1. CsNaO3Zr [Cmcm]: r2SCAN+rVV10 formation energy per atom -2.75 eV atom⁻¹
2. MnTe2Zn [P4/nmm]: r2SCAN+rVV10 total magnetic moment per atom 0.00 Bohr magnetons per atom
3. S2SnTl [R-3]: r²SCAN volume 25.1 Å³ per atom
4. Gd2S3 [Pnma]: GGA-PBE formation energy per atom -2.10 eV atom⁻¹
5. I5MnW [Ama2]: r2SCAN+U+rVV10 total magnetic moment per atom 0.00 Bohr magnetons per atom
6. Bi4PdRh [I422]: r²SCAN formation energy per atom -0.08 eV atom⁻¹
7. CuMnFeTe3 [Cc]: r²SCAN total magnetic moment per atom 0.00 Bohr magnetons per atom
8. monoclinic KClO3 [P21/m]: HSE calculated Eg^dir 7.06 eV; vs expt.: band gap 8.0 eV (reflection and photoemission yield spectra)